1. SnSi₂ in I4̄m2, biaxial ε_∥ = +2%, (001) plane: PBEsol (remark: doubtful: the gap is so narrow that the bands may be crossed or inverted) theoretical lowest direct bandgap 0.203 eV
2. Cs₃H₂F in Immm, biaxial ε_∥ = -0.75%, (001) plane: r2SCAN unit-cell parameter a 4.355 angstrom, b-axis length 6.179 angstrom, unit-cell parameter c 13.33 angstrom, ρ_calc 3.885 g/cc, mean nearest-neighbour distance 3.058 angstrom, d_min(Cs–first shell) 3.024 angstrom
3. K₄OBrI in I4mm: LDA CBM effective mass 0.34 m0
4. Ca₂TaNbO₇ in Cm: r2SCAN+D3(BJ) ε_∞ (isotropic average) 3.299, static refractive index n(0) averaged over directions 1.816
5. InAlN2 in P3m1, +1% biaxial strain in the (11-20) plane, other dimensions held: PBEsol theoretical energy gap 0.84 eV; vs measured: Al0.5In0.5N (alloy, wurtzite, P63mc): optical gap 2.56 eV (film, sputtered on sapphire, degenerate n-type 10^20-10^21 cm-3, Burstein-Moss shifted)
6. PtNiSe₄ in P2/m, with the lattice vectors of PtNiS₄: vdW-DF-cx (remark: doubtful: it relaxed to a cell whose proportions differ from the given one's by over 8%) near-Fermi-level density of states (DOS, window half-width ≈ 0.2 eV) 0.459 states/eV per atom
7. IrPtGeSi in Pmc21: LDA (remark: doubtful: it includes the strain energy of another functional's geometry) formation energy -0.62 eV atom⁻¹
8. silicon diselenide in Pa3̄: HSE06 (remark: without LO-TO splitting) maximum zone-center phonon frequency (no LO-TO splitting) 339 cm⁻¹; vs measured: SiSe2 (bulk chain structure of edge-sharing tetrahedra, Ibam): highest zone-centre phonon 515 cm⁻¹ (Raman)
9. Cu₂Ga₃ in P3̄m1: PET-OMAD-S (machine-learned potential) cell volume per atom 14.9 Å³ per atom
10. MoPt₃ in Pmmn: HSE06 minimum optical phonon frequency ω_min at the Γ point (imaginary modes negative) 85.89 cm⁻¹
11. ZrTiAg in P4/mmm: EAM (force field) cell volume per atom 19.6 Å³ per atom
12. L12 VRh₃, uniaxial strain ε = -1.2% along [001]: HISS theoretical energy gap 0.00 eV
13. L1₂-ordered Pd₃Ag, biaxial ε_∥ = -1.5%, (001) plane: r2SCAN near-Fermi-level density of states (DOS, window half-width ≈ 0.2 eV) 0.984 states/eV per atom, E(ε) − E(0) 3.539 meV atom⁻¹, mean in-plane normal stress in the tension-positive convention -2.492 GPa
14. TiPdCu₂ in Pmmn: r2SCAN electron-phonon coupling constant λ 0.352, electron mean free path λ (300 K) 5.545 nm
15. Ga3NAs2 in P3m1: rSCAN near-Fermi-level density of states (DOS, window half-width ≈ 0.2 eV) 0.082 states/eV per atom
16. KCaIrH₆ in F4̄3m: N12 cell volume per atom 11.5 Å³ per atom